Simulation summary

KGaSn (space group P63/mmc) | BEEF-vdW (remark: doubtful: the smearing may have much effect on the result) | lowest optical phonon at the zone centre (negative if imaginary) -26.09 cm⁻¹
Zn4IrCu (space group I4/mmm) | DFT (r2SCAN) | lowest optical phonon at the zone centre (negative if imaginary) 57.10 cm⁻¹
Ti2MoAlN2 (space group Imm2), at 12 GPa | PET-MAD-S 1.6 (machine-learned potential) | lowest optical phonon at the zone centre (negative if imaginary) 194.2 cm⁻¹
LaAlO3 (space group Imma) | DFT (r2SCAN) | lowest optical phonon at the zone centre (negative if imaginary) 17.92 cm⁻¹ | mean electronic relative permittivity 4.398 | long-wavelength refractive index (mean over directions) 2.097; vs lab value: LaAlO3 (R-3c): refractive index 2 (at 1240 nm, spectroscopic ellipsometry); LaAlO3 (phase not stated): electronic permittivity 4
Cd2HgS2Te (space group Imm2) | Stillinger-Weber (force field) | lowest optical phonon at the zone centre (negative if imaginary) 67.58 cm⁻¹
LiTaF6 (space group Fm-3m) | PET-MAD-S 1.6 (machine-learned potential) | lowest optical phonon at the zone centre (negative if imaginary) -38.29 cm⁻¹
HfMoInN (space group P-3m1) | DFT (PBEsol) | lowest optical phonon at the zone centre (negative if imaginary) 58.79 cm⁻¹
NbNiCu2 (space group P4mm), on the lattice of MoNiCu2 | DFT (r2SCAN) | lowest optical phonon at the zone centre (negative if imaginary) 141.4 cm⁻¹
TiMo2NbC2 (space group Pm) | MACE-MPA-0 (machine-learned potential) | lowest optical phonon at the zone centre (negative if imaginary) 128.2 cm⁻¹
MgC2 (space group P42/mnm), +1% biaxial strain in the (001) plane, other dimensions held | DFT (r2SCAN) | lowest optical phonon at the zone centre (negative if imaginary) -106.4 cm⁻¹ | mean electronic relative permittivity 3.870 | long-wavelength refractive index (mean over directions) 1.967 | birefringence (extraordinary less ordinary index) -0.154
chalcopyrite cadmium germanium phosphide, -1% uniaxial strain along [001] | PET-OMat-S (machine-learned potential) | lowest optical phonon at the zone centre (negative if imaginary) 62.45 cm⁻¹
RhPtAl2 (space group P4/mmm) | HSE03 | lowest optical phonon at the zone centre (negative if imaginary) 95.39 cm⁻¹
Mg2CuAlSe4 (space group I-42m), +3% biaxial strain in the (100) plane, other dimensions held | DFT (PBEsol) | lowest optical phonon at the zone centre (negative if imaginary) 68.58 cm⁻¹
CoPdSi (space group F-43m) | PET-OMat-S (machine-learned potential) | lowest optical phonon at the zone centre (negative if imaginary) 229.1 cm⁻¹
Na2TiTeO6 (space group R3), -0.8% biaxial strain in the (0001) plane | DFT (r2SCAN) | lowest optical phonon at the zone centre (negative if imaginary) 163.8 cm⁻¹
2H-ScCuO2 (space group P63/mmc) | DFT (r2SCAN) | lowest optical phonon at the zone centre (negative if imaginary) 52.25 cm⁻¹ | mean electronic relative permittivity 5.501 | long-wavelength refractive index (mean over directions) 2.345 | birefringence (extraordinary less ordinary index) -0.188